crystal  symmetry  case  theory  theoretical energy gap [eV]  measured
delafossite AgAlO2  R-3m, #166  at a pressure of 1.5 GPa  HSE12  3.34  AgAlO2 (R-3m) at ambient pressure: optical gap = 3.6 eV (powder, diffuse reflectance)
CdPb4Se6Sn  P-3m1, #164  -  DFT-HSE06  0.63  -